With MACE-MPA-0 (machine-learned potential), we obtain for monoclinic Cu2 In1 O4 Y1 (C2/m) a K0 of 113 GPa.
Calculations on In3GaN4 (P3m1) (+0.8% uniaxial strain along [0001]) with GFN1-xTB (tight binding) yield a strain energy Es of 0.381 meV/atom and a uniaxial tensile stress (negative in compression) of 0.948 GPa.
Calculations on In1 N1 with DFT-r2SCAN (remark: without LO-TO splitting) yield an ω_max(Γ) of 571 1/cm. In the lab, In1 N1 (F-43m) shows a highest zone-centre phonon of 457 cm⁻¹ (film, Raman scattering).
Calculations on orthorhombic Mo1 O3 (Cmcm) (at a pressure of 2 GPa) with rev-vdW-DF2 (remark: doubtful: the gap is so narrow that the bands may be crossed or inverted) yield a calculated bandgap of 0.05 eV. In experiments on Mo1 O3 (Pnma) at ambient pressure, the band gap is 2.9 eV.
With SevenNet-l3i5 (machine-learned potential), we obtain for LiRuPb2 (Fm-3m) a K0 of 89 GPa.
With DFT-PBE, we obtain for tetragonal Nb1 Ni3 (I4/mmm) (constrained to the VNi3 lattice) a mean density of states in a window of roughly ±0.2 eV centred on EF of 0.391 states/eV per atom, a ⟨vF⟩ of 4.274 10⁵ m/s, a max. atomic spin moment ms of 0.000 Bohr magnetons, a polarization-averaged intraband plasma energy of 4.399 eV, an ab-plane unscreened plasma frequency of 4.779 eV and a Drude ħω_p (c-axis component) of 3.519 eV.
With MACE-MPA-0 (machine-learned potential), we obtain for rhombohedral BiFeO3 a mean atomic volume of 13.1 Å^3/atom. Measurements on BiFeO3 (R3c) find a volume of 12.47 Å³/atom (295 K, diffraction).
With DFT-PBEsol, we obtain for trigonal Cd1 Cu2 O4 Sn1 (P-3m1) (+3.6% (0001) biaxial strain, out-of-plane dimension fixed) a mean NN distance of 1.923 angstrom, a shortest Cu–X distance (X in the first shell) of 1.766 angstrom and a maximum first-shell bond length around copper of 1.858 angstrom.
Calculations on ε-TaN (P-62m) with revPBE yield a mean density of states in a window of roughly ±0.2 eV centred on EF of 0.093 states/eV per atom.
With PET-OMat-S (machine-learned potential), we obtain for HfMo2N3 (P-6m2) (-1.5% biaxial strain in the (10-10) plane) a mean atomic volume of 10.5 Å^3/atom.
With DFT-PBEsol, we obtain for Pt3PdFe3 (R3) a density of 14.90 g/cm³, a mean NN distance of 2.628 angstrom, an a of 7.076 angstrom, a c-axis lattice parameter of 6.623 angstrom and a mean bond length between the Pt site and its 12 nearest neighbours of 2.692 angstrom.
With DFT-PBE, we obtain for CrWN2 (Pmm2) (+2% uniaxial strain along [010], other dimensions held) a mean density of states in a window of roughly ±0.2 eV centred on EF of 0.678 states/eV per atom, a ⟨vF⟩ of 3.172 10⁵ m/s, a strain energy Es of 7.622 meV/atom and a uniaxial tensile stress (negative in compression) of 12.59 GPa.
With DFT-PBEsol, we obtain for orthorhombic Hf1 N3 Ti1 Zr1 (Imm2) ((001) in-plane biaxial strain of +1.5%) a mean density of states in a window of roughly ±0.2 eV centred on EF of 0.386 states/eV per atom, a strain energy Es of 7.926 meV/atom and a half-trace of the in-plane stress tensor (compression negative) of 7.832 GPa.
With DFT-r2SCAN, we obtain for cubic C1 Mg2 (Fm-3m) a VRH Poisson's ratio of 0.156, a longitudinal wave speed cL in a polycrystal of 9.312 km s⁻¹, an isotropic aggregate VS of 5.945 km s⁻¹ and a θD from the mean sound velocity of 822.4 K.
With SevenNet-0 (machine-learned potential), we obtain for monoclinic As3 Ga5 In1 Sb3 (Cm) a θD from the mean sound velocity of 204.9 K.
Calculations on a 2D sheet of Ga1 Te1 (constrained to the GaSe lattice) with PBE+D3(BJ) yield an electron affinity of 3.63 eV.
With GW (G₀W₀@PBE), we obtain for monoclinic Al1 Nb1 O4 (P2/c) a calculated min. direct gap of 5.056 eV.
Calculations on BaPbTi2O6 (Pmm2) (+3% shear strain between [001] and [010]) with DFT-PBEsol (remark: doubtful) yield a conduction-band effective mass of 0.71 m_0.
Calculations on monoclinic Cu7 In1 O4 (C2/m) (uniaxially strained by +1% along [001], zero transverse strain) with HSE06+D4 yield a calculated bandgap of 1.39 eV.
With DFT-PBEsol, we obtain for trigonal Be2 Nb1 Si2 Y1 (P-3m1) (+2% (0001) biaxial strain, out-of-plane dimension fixed) a calculated bandgap of 0.00 eV.
Calculations on monoclinic H2 O1 Sn2 (C2/m) with PBE+D2 yield a conduction-band effective mass of 0.70 m_0.
With DFT-PBE, we obtain for L10 PdFe (AFM stacking of FM (001) layers) a mean density of states in a window of roughly ±0.4 eV centred on EF of 0.999 states/eV per atom and a max. atomic spin moment ms of 2.951 Bohr magnetons. When PdFe (P4/mmm) is measured, the ordered moment is 3.01 μB (for Fe, extrapolated from room temperature to 0 K, by neutron diffraction).
With MACE-MPA-0+D3(BJ) (machine-learned potential), we obtain for monoclinic N4 O1 S1 Si2 Ti2 (Cm) ((001) in-plane biaxial strain of -1.5%) a strain energy Es of 5.360 meV/atom and a half-trace of the in-plane stress tensor (compression negative) of -4.496 GPa.
With rev-vdW-DF2, we obtain for SbBN2 (P-6m2) a mean atomic volume of 15.7 Å^3/atom.